According to r²SCAN+rVV10, orthorhombic AgZn2BO4 (Pmn21, No. 31) has a V/N of 10.4 Å³/atom.
At the DFT-r2SCAN level, orthorhombic Sr3LaZnRuO8 (Amm2, No. 38) shows a V/N of 13.8 Å³/atom.
According to DFT-HSE06, alpha-PbO2-type stannic oxide (Pbcn, No. 60) has a V/N of 11.8 Å³/atom. As measured, SnO2 (P42/mnm) has a volume of 11.92 Å³/atom (diffraction).
At the DFT-r2SCAN level, monoclinic bismuth diselenide (BiSe2) (P21/c, No. 14) (no spin) shows a V/N of 27.9 Å³/atom.
At the DFT-r2SCAN level, monoclinic K2TlGdI6 (P21/c, No. 14) shows a V/N of 44.7 Å³/atom.
At the HSEsol level, tetragonal Ag8Mg16Al7AsTe32 (I-42m, No. 121) shows a V/N of 31.6 Å³/atom.
According to r²SCAN+rVV10, 3R-molybdenum diselenide has a V/N of 20.6 Å³/atom.
According to DFT-r2SCAN, tetragonal Mo54C (P-4m2, No. 115) (no spin) has a V/N of 15.5 Å³/atom.
According to r²SCAN+rVV10, TaBSe (R-3m) has a V/N of 15.1 Å³/atom.
According to DFT-r2SCAN, Cu2HgSiSeS3 (Cm) has a V/N of 20.0 Å³/atom.
At the DFT-r2SCAN level, orthorhombic TcFe3Al2 (Cmmm, No. 65) shows a V/N of 13.0 Å³/atom.
According to DFT-r2SCAN, tetragonal Nb2CuSi2 (P4/mbm, No. 127) has a V/N of 14.7 Å³/atom.
According to DFT-r2SCAN, cubic MoOsBe4 (F-43m, No. 216) has a V/N of 9.9 Å³/atom.
At the r²SCANh level, cubic niobium iron antimonide (NbFeSb) (F-43m, No. 216) shows a V/N of 17.1 Å³/atom.
According to r²SCAN+rVV10, orthorhombic sulphur tetrafluoride (SF4) (P212121, No. 19) has a V/N of 13.9 Å³/atom.
At the DFT-r2SCAN level, tetragonal In4GeSb2Te (I-4, No. 82) shows a V/N of 34.0 Å³/atom.
At the DFT-r2SCAN level, orthorhombic Hf6IrN4 (Cmcm, No. 63) shows a V/N of 13.8 Å³/atom.
According to r²SCAN+rVV10, orthorhombic RbCuSe4 (P212121, No. 19) has a V/N of 26.5 Å³/atom.
According to DFT-r2SCAN, monoclinic Th2Fe2Ge2N (C2/m, No. 12) has a V/N of 17.8 Å³/atom.
At the r²SCAN+rVV10 level, tetragonal Ag2BeSnS4 (I-42m, No. 121) shows a V/N of 20.9 Å³/atom.
At the DFT-r2SCAN level, Sc2FeSi2 (C2/m) shows a V/N of 16.5 Å³/atom.
According to HSEsol, tetragonal PbCd16Zn15Se32 (I-4m2, No. 119) has a V/N of 25.4 Å³/atom.
According to r²SCAN+U, cubic LaMn3Cr4O12 (Im-3, No. 204) has a V/N of 10.2 Å³/atom.
At the DFT-r2SCAN level, rhombohedral Sr2Ag16Hg (R3m, No. 160) shows a V/N of 20.3 Å³/atom.